DFT results

Calculations on CuAg3Sb4S8 [Pm] with PET-MAD-S 1.6 (machine-learned potential) yield an aggregate shear-wave velocity V_S of 1.578 km s⁻¹ and a Debye temperature from elastic wave velocities of 185.1 K. Calculations on Fe substituting for Co (next to 9 Co and 3 Ni) in Co3PdNi [R3m] (4.76% Fe) with DFT (r2SCAN) (remark: doubtful: differences from other cells or methods may come from unequal k-meshes, smearings or other settings) yield a net μ_spin per cell of 47.85 μ_B. With r2SCAN+rVV10, we obtain for an YNiZn3(001) slab [P21/m, monoclinic] (13.0 Å film) a N(E) within ~0.2 eV of E_F of 0.616 states/eV per atom. With DFT-PBEsol, we obtain for Y3Si2 [P4/mbm, tetragonal] a N(E) within ~0.4 eV of E_F of 0.832 states/eV per atom. Calculations on neutral antisite Ag on the Pd sublattice in Sr5Pd2Ag [Fmmm, orthorhombic] (32-atom cell, from the pure elements) with DFT-PBEsol (remark: doubtful: it relaxed to a cell whose proportions differ from the given one's by over 8%) yield a ΔE_f of 0.73 eV. With DFT-PBEsol, we obtain for Sc3HfZr2Ir6 [Cmmm] a mean atomic volume of 16.8 Å³/atom. Calculations on a neutral vacant Sr site in Sr2NH [R-3m, rhombohedral] (28-atom cell) with SOGGA11-X (remark: doubtful) yield a calculated largest spacing between adjacent energy levels near the Fermi level of 2.238 eV. Calculations on a FePd2Ni6(100) slab [C2/m, monoclinic] (10.2 Å film) with DFT (r2SCAN) yield a N(E) within ~0.2 eV of E_F of 1.005 states/eV per atom, a near-E_F spin polarization of -69.62 % and a largest atomic spin magnetic moment of 3.261 μ_B. With DFT (r2SCAN), we obtain for In at the Ga position in Fe5Ga [C2/m, monoclinic] (1 in 4) a N(E) within ~0.4 eV of E_F of 0.555 states/eV per atom, a near-E_F spin polarization of -42.06 %, a net μ_spin per cell of 53.02 μ_B and a largest atomic spin magnetic moment of 2.860 μ_B. Calculations on beta-WB [Cmcm] with hybrid DFT (HSE06) yield a calculated band gap E_g of 0.00 eV. In the lab, WB (Cmcm) shows a band gap of 0 eV (β, orthorhombic Bf CrB-type, metallic, no gap). With vdW-DF-cx, we obtain for an Y5PtS4(100) slab [I4/mmm, tetragonal] (7.8 Å film) a N(E) within ~0.2 eV of E_F of 0.645 states/eV per atom. With DFT (LDA), we obtain for Fe at the vanadium position in MgVO3 [Cmcm, orthorhombic] (1 in 8) (remark: doubtful: the moment doesn't fit the electron count, so bands are partly filled on this k-mesh) a net μ_spin per cell of 10.72 μ_B and a largest atomic spin magnetic moment of 3.811 μ_B. With DFT (r2SCAN), we obtain for Pt substituting for Co (4-fold site) in FeCo6P4 [P-6m2] (1 in 18) (remark: not the ground state; doubtful: the cells may be in different spin or electronic states, so their differences needn't come from the stated change) a N(E) within ~0.4 eV of E_F of 0.505 states/eV per atom, a near-E_F spin polarization of -28.56 %, a net μ_spin per cell of 11.01 μ_B and a largest atomic spin magnetic moment of 3.030 μ_B. Calculations on a Ba8ZnGa2(110) slab [C2/m, monoclinic] (5.5 Å film) with DFT (r2SCAN) yield a N(E) within ~0.2 eV of E_F of 0.988 states/eV per atom. Calculations on a Ru3Co2Ni2(010) slab [Cm, monoclinic] (3.9 Å film) with BEEF-vdW yield a total magnetic moment per atom of 0.49 μB per atom. With r2SCAN+D3(BJ), we obtain for an ultrathin sheet of NiPSe3 [R-3, rhombohedral] (2 layers) (remark: not the ground state) a largest atomic spin magnetic moment of 1.339 μ_B. Calculations on Ti substituting for Co in Heusler MnCo2Si [Fm-3m] (1 in 16) with DFT (r2SCAN) yield an a of 5.631 Å, a mean distance between the dopant and its 8 nearest neighbours of 2.534 Å and a relative variation of the volume per atom of 2.532 %. Calculations on beta-AgGaO2 with hybrid DFT (HSE06) yield an a of 5.605 Å, a lattice constant b of 7.150 Å and a cell parameter along the c axis of 5.512 Å. Measurements on it find a = 5.562, b = 7.147, c = 5.469 Å (293 K, diffraction, on the paper's own axes). Calculations on Cl at the O position (site 1 of 4) in LaLuNb2O8 [P2, monoclinic] (1 in 16) with hybrid DFT (HSE06) (remark: doubtful: the cells may differ in a second way, such as a distortion that only some of them made, so their differences needn't come from the stated change) yield a calculated largest spacing between adjacent energy levels near the Fermi level of 3.200 eV and a calculated gap between the highest occupied and lowest unoccupied levels of 1.795 eV. Calculations on the (101) surface of Zr5AlPb2 [I4/mcm] (4.9 Å film) with r2SCAN+rVV10 yield a N(E) within ~0.2 eV of E_F of 1.058 states/eV per atom. With hybrid DFT (HSE06), we obtain for neutral antisite Zn on the Au sublattice in IrAu2Zn5 [C2/m, monoclinic] (32-atom cell, from the pure elements) (remark: doubtful: it includes the strain energy of another functional's geometry) a ΔE_f of 0.15 eV. With optB88-vdW, we obtain for a neutral Al interstitial in InAl4Sb5 [I-4m2, tetragonal] (30-atom cell, from the pure elements) (remark: doubtful: it includes the strain energy of another functional's geometry) a ΔE_f of 2.26 eV. Calculations on Co2NiCu [I-4m2] with PBEsol+DMFT yield a largest lasting magnetic moment of any d shell in the paramagnetic regime of 1.315 μ_B and a maximum equal-time d-shell moment of 1.750 μ_B. Calculations on K2CdGeSe2S2 [C2, monoclinic] with hybrid DFT (HSE06) (remark: doubtful) yield an electron effective mass m* of 0.52 m₀.